## Hg6TaTe4F9 in P3m1
r²SCAN results
mass density: 6.55 g/cm³
energy relative to competing phases: 37 meV per atom
cohesive energy per atom: 3.04 eV/atom

## BeTi3N4 in R3m
r²SCAN results
magnetic moment: 0.0 Bohr magnetons per atom

## OsSi4P4 in P1
HSE06 results
calculated minimum direct band gap: 2.58 eV

## SrTl2Pb in P4/mmm, wavelength: 532, thickness: 10
GGA-PBEsol results
lowest plasma energy ħω_p over all polarisations: 6.85 eV
reflectance R at λ = 532 nm: 79 %
Q_LSP (−ε′/ε″) at 532 nm: 1.73
L*: 91
red–green coordinate a*: -2
b* color value (+ yellow, − blue): 3

## ThSnI6 in P-31c
r2SCAN+rVV10 results
formation energy: -1.0 eV/atom

## K2SeS2 in Cmc21
r2SCAN+rVV10 results
mass density: 2.72 g/cm³
energy relative to competing phases: -7 meV per atom
cohesive energy per atom: 3.11 eV/atom

## NaMg2Se2Cl in Cmc21
r²SCAN results
formation energy: -1.6 eV/atom

## Na2PdPt in Fm-3m
LDA results
magnetic moment: 0.0 Bohr magnetons per atom

## YbPdZn in P-62m
r²SCAN results
V/N: 19 Å³/atom

## Lu4NH4 in P3m1
r2SCAN+rVV10, for the best-conducting or the mean polarisation results
lowest plasmon energy (best-conducting or mean polarization): 16.55 eV

## β-Li3PO4 in Pmn21
r²SCAN results
mass density: 2.51 g/cm³
energy relative to competing phases: -151 meV per atom
cohesive energy per atom: 5.02 eV/atom
experiment: density 2.48 g/cm³ (lithiophosphate, X-ray)

## Na2InGaS4 in I-4
r2SCAN+rVV10 results
shear modulus μ: 9.5 GPa
elastic modulus: 26.1 GPa

## MgPd2Sn in Fm-3m
r2SCAN, for the best-conducting or the mean polarisation results
lowest plasmon energy (best-conducting or mean polarization): 2.26 eV

## Bi3Se4 in R-3m
r²SCAN results
V/N: 30 Å³/atom
experiment: volume 29.67 Å³/atom (diffraction)

## Nb2RuH in I4/mcm
PBEsol with the coupling to phonons results
Sommerfeld coefficient: 14.22 mJ/(mol K²)

## Pb(OH)I in Pnma
r2SCAN+rVV10 results
magnetic moment: 0.0 Bohr magnetons per atom